We ran DFT (PBEsol) on RbMnSe2 (space group C2/c, no. 15) and found that its ρ_calc is 4.319 g/cm3, its nearest-neighbor distance averaged over all atoms is 2.627 Å, its lattice parameter a is 7.606 Å, its unit-cell parameter b is 11.46 Å, its c-axis length is 5.649 Å and its cell angle beta (conventional cell) is 111.2 degrees.

When NiPt2Cu3 (space group Pmmm) is calculated with DFT (PBEsol), the ρ_calc is 14.14 g/cm3, the nearest-neighbor distance averaged over all atoms is 2.555 Å, the lattice parameter a is 2.678 Å, the unit-cell parameter b is 3.541 Å, the c-axis length is 7.923 Å and the mean Ni-site bond distance (CN = 12) is 2.636 Å.

We ran HSE06+D3 on Sb4S2TeSeCl4 (space group Cm, no. 8) and found that its ρ_calc is 4.134 g/cm3, its nearest-neighbor distance averaged over all atoms is 2.586 Å, its lattice parameter a is 25.86 Å, its unit-cell parameter b is 3.882 Å, its c-axis length is 7.536 Å and its cell angle beta (conventional cell) is 107.2 degrees.

When ordered Cd1.5Zn0.5Ag (space group Cmmm, no. 65) is calculated with r2SCAN meta-GGA, the ρ_calc is 9.270 g/cm3, the nearest-neighbor distance averaged over all atoms is 2.908 Å and the lattice parameter a is 4.286 Å.

We ran DFT (PBEsol) on EuMnAlIn2 (space group P4/mmm) and found that its ρ_calc is 6.808 g/cm3, its nearest-neighbor distance averaged over all atoms is 2.593 Å, its lattice parameter a is 4.935 Å, its c-axis length is 4.642 Å and its mean Eu-site bond distance (CN = 12) is 3.422 Å.

When In2SnGeGa2S6 (space group Amm2, no. 38) is calculated with r2SCAN meta-GGA, the ρ_calc is 4.959 g/cm3, the nearest-neighbor distance averaged over all atoms is 2.659 Å, the lattice parameter a is 5.489 Å, the unit-cell parameter b is 5.487 Å, the c-axis length is 16.74 Å and the mean S-site bond distance (CN = 6) is 2.761 Å.

We ran rVV10 on C23H12F3NO6Se4 (space group P-1, no. 2) and found that its ρ_calc is 2.257 g/cm3, its nearest-neighbor distance averaged over all atoms is 1.279 Å, its lattice parameter a is 8.047 Å, its unit-cell parameter b is 8.124 Å, its c-axis length is 18.28 Å and its mean Se-site bond distance (CN = 2) is 1.922 Å.

When YTaBi2O8 (space group Immm, no. 71) is calculated with r2SCAN meta-GGA, the ρ_calc is 7.917 g/cm3, the nearest-neighbor distance averaged over all atoms is 2.071 Å, the lattice parameter a is 7.029 Å, the unit-cell parameter b is 7.155 Å and the c-axis length is 13.61 Å.

When BaPd2In5 (space group Immm) is calculated with r2SCAN meta-GGA, the ρ_calc is 7.819 g/cm3, the nearest-neighbor distance averaged over all atoms is 2.792 Å, the lattice parameter a is 4.483 Å, the unit-cell parameter b is 7.979 Å, the c-axis length is 10.98 Å and the average distance from the In site to its first coordination shell is 3.057 Å.

When CaNiO (space group P42/mmc) is calculated with r2SCAN meta-GGA, the ρ_calc is 4.415 g/cm3, the nearest-neighbor distance averaged over all atoms is 2.020 Å, the lattice parameter a is 3.612 Å, the c-axis length is 6.618 Å and the mean O-site bond distance (CN = 2) is 1.806 Å.

We ran r2SCAN meta-GGA on Cu2BaNb2O7 (space group I4/mmm, no. 139) and found that its ρ_calc is 6.046 g/cm3, its nearest-neighbor distance averaged over all atoms is 2.079 Å, its lattice parameter a is 3.972 Å, its c-axis length is 19.57 Å and its mean Cu-site bond distance (CN = 4) is 2.147 Å.

When Si3Sb4 (space group P-43m) is calculated with r2SCAN meta-GGA, the ρ_calc is 4.817 g/cm3, the nearest-neighbor distance averaged over all atoms is 2.631 Å, the lattice parameter a is 5.818 Å and the mean Sb-site bond distance (CN = 3) is 2.631 Å.

We ran HSE06 hybrid DFT on RbYIn2I6 (space group R3, no. 146) and found that its ρ_calc is 3.919 g/cm3, its nearest-neighbor distance averaged over all atoms is 3.180 Å, its lattice parameter a is 8.675 Å, its c-axis length is 22.73 Å and its average distance from the I site to its first coordination shell is 3.039 Å.

We ran DFT (PBEsol) on thortveitite (scandium disilicate) and found that its ρ_calc is 3.387 g/cm3, its nearest-neighbor distance averaged over all atoms is 1.715 Å, its lattice parameter a is 6.487 Å, its unit-cell parameter b is 8.502 Å, its c-axis length is 4.702 Å and its cell angle beta (conventional cell) is 102.6 degrees. In experiments on it, the density is 3.39 g/cm³ and a = 6.505, b = 8.501, c = 4.68 Å (295 K, powder X-ray diffraction, on the paper's own axes).

When La2ScFeO6 (space group P-6m2, no. 187) is calculated with HSE06 hybrid DFT, the ρ_calc is 4.385 g/cm3, the nearest-neighbor distance averaged over all atoms is 2.185 Å, the lattice parameter a is 5.906 Å, the c-axis length is 5.949 Å and the mean Fe-site bond distance (CN = 6) is 2.131 Å.

When Mg2ZnGe2O7 (space group P-42_1m, no. 113) is calculated with r2SCAN meta-GGA, the ρ_calc is 4.109 g/cm3, the nearest-neighbor distance averaged over all atoms is 1.800 Å, the lattice parameter a is 7.732 Å, the c-axis length is 5.018 Å and the mean Mg-site bond distance (CN = 8) is 2.491 Å.

We ran r2SCAN meta-GGA on Pd2MnGa (space group Fm-3m, no. 225) and found that its ρ_calc is 9.566 g/cm3, its nearest-neighbor distance averaged over all atoms is 2.670 Å, its lattice parameter a is 6.165 Å and its mean Pd-site bond distance (CN = 8) is 2.670 Å. In the lab, it shows a = 6.164 Å (130 K, powder X-ray diffraction).

When silicon diselenide (SiSe2) (space group P-3m1, no. 164) is calculated with r2SCAN+D3(BJ), the ρ_calc is 4.795 g/cm3, the nearest-neighbor distance averaged over all atoms is 2.460 Å, the lattice parameter a is 3.478 Å, the c-axis length is 6.150 Å and the minimum nearest-neighbour distance for Si is 2.460 Å. Experiment gives SiSe2 (phase not stated) a density of 3.665 g/cm³.

When AgHgInTe3 (space group Cm, no. 8) (Cm atomic arrangement with 57% mixed pairs) is calculated with r2SCAN meta-GGA, the ρ_calc is 6.426 g/cm3, the nearest-neighbor distance averaged over all atoms is 2.772 Å, the lattice parameter a is 7.987 Å, the unit-cell parameter b is 13.83 Å, the c-axis length is 8.007 Å and the cell angle beta (conventional cell) is 109.6 degrees.

We ran r2SCAN meta-GGA on Ti4Co (space group Ibam) and found that its ρ_calc is 5.244 g/cm3, its nearest-neighbor distance averaged over all atoms is 2.513 Å, its lattice parameter a is 5.318 Å, its unit-cell parameter b is 12.16 Å, its c-axis length is 4.903 Å and its average distance from the Ti site to its first coordination shell is 2.882 Å.

When Ba2SnO2S2 (space group P2_1/m, no. 11) is calculated with r2SCAN meta-GGA, the ρ_calc is 4.902 g/cm3, the nearest-neighbor distance averaged over all atoms is 2.303 Å, the lattice parameter a is 6.882 Å, the unit-cell parameter b is 6.303 Å, the c-axis length is 7.992 Å and the cell angle beta (conventional cell) is 107.0 degrees.

We ran r2SCAN meta-GGA on Cu4AlGaO7 (space group P63/mmc) and found that its ρ_calc is 5.519 g/cm3, its nearest-neighbor distance averaged over all atoms is 1.926 Å, its lattice parameter a is 3.097 Å, its c-axis length is 33.52 Å and its mean Cu-site bond distance (CN = 4) is 1.947 Å.

We ran r2SCAN meta-GGA on AgAlTe2 (space group Pmn21) and found that its ρ_calc is 5.224 g/cm3 and its nearest-neighbor distance averaged over all atoms is 2.614 Å.

We ran rev-vdW-DF2 on Pb2Bi2S5 (space group P3m1, no. 156) (P3m1 atomic arrangement with 36% mixed pairs) and found that its ρ_calc is 6.948 g/cm3, its nearest-neighbor distance averaged over all atoms is 2.836 Å, its lattice parameter a is 4.100 Å and its c-axis length is 32.59 Å. Experiment gives Pb2Bi2S5 (cosalite, Pnma) a density of 7.17 g/cm³ (calculated from lattice parameters).

When Mn3Pt2PdNi2 (space group Pmmm, no. 47) is calculated with DFT (PBEsol), the ρ_calc is 12.30 g/cm3, the nearest-neighbor distance averaged over all atoms is 2.604 Å, the lattice parameter a is 3.573 Å, the unit-cell parameter b is 3.821 Å, the c-axis length is 7.704 Å and the mean Mn-site bond distance (CN = 12) is 2.652 Å.

We ran DFT (PBEsol) on Na2CdGeS4 (space group I-42m, no. 121) and found that its ρ_calc is 3.017 g/cm3, its nearest-neighbor distance averaged over all atoms is 2.391 Å, its lattice parameter a is 5.524 Å, its c-axis length is 12.96 Å and its mean Na-site bond distance (CN = 4) is 2.711 Å.

When ferric bromide (FeBr3) (space group R-3, no. 148) is calculated with r2SCAN+rVV10 (remark: not the ground state), the ρ_calc is 4.495 g/cm3, the nearest-neighbor distance averaged over all atoms is 2.541 Å, the lattice parameter a is 6.404 Å, the c-axis length is 18.45 Å and the mean Br-site bond distance (CN = 2) is 2.541 Å. In experiments on it, the density is 4.5 g/cm³ (hexagonal) and a = 6.42, c = 18.4 Å (α-TiCl3 type, X-ray diffraction).

When TiSeSN3Cl2 (space group P-1, no. 2) is calculated with r2SCAN+rVV10, the ρ_calc is 2.899 g/cm3, the nearest-neighbor distance averaged over all atoms is 1.836 Å, the lattice parameter a is 5.792 Å, the c-axis length is 8.208 Å and the mean Ti-site bond distance (CN = 2) is 1.940 Å.

When Cs2AgBr7 (space group I4/mmm) is calculated with HSE06 hybrid DFT, the ρ_calc is 3.995 g/cm3, the nearest-neighbor distance averaged over all atoms is 2.811 Å, the lattice parameter a is 8.187 Å, the c-axis length is 11.57 Å and the mean Cs-site bond distance (CN = 12) is 4.113 Å.

We ran r2SCAN meta-GGA on BaSrLi2Sb2 (space group P-3m1, no. 164) and found that its ρ_calc is 4.439 g/cm3, its nearest-neighbor distance averaged over all atoms is 3.053 Å, its lattice parameter a is 4.868 Å, its c-axis length is 8.793 Å and its mean Li-site bond distance (CN = 3) is 2.813 Å.

We ran rev-vdW-DF2 on TiMn2Se6 (space group P-3m1) and found that its ρ_calc is 5.711 g/cm3, its nearest-neighbor distance averaged over all atoms is 2.492 Å, its lattice parameter a is 3.499 Å, its c-axis length is 17.32 Å and its mean Se-site bond distance (CN = 3) is 2.492 Å.

We ran r2SCAN+rVV10 on Zn2SnC2 (space group Imm2, no. 44) and found that its ρ_calc is 5.896 g/cm3, its nearest-neighbor distance averaged over all atoms is 2.005 Å, its lattice parameter a is 2.725 Å, its unit-cell parameter b is 3.504 Å, its c-axis length is 32.26 Å and its average distance from the Zn site to its first coordination shell is 2.233 Å.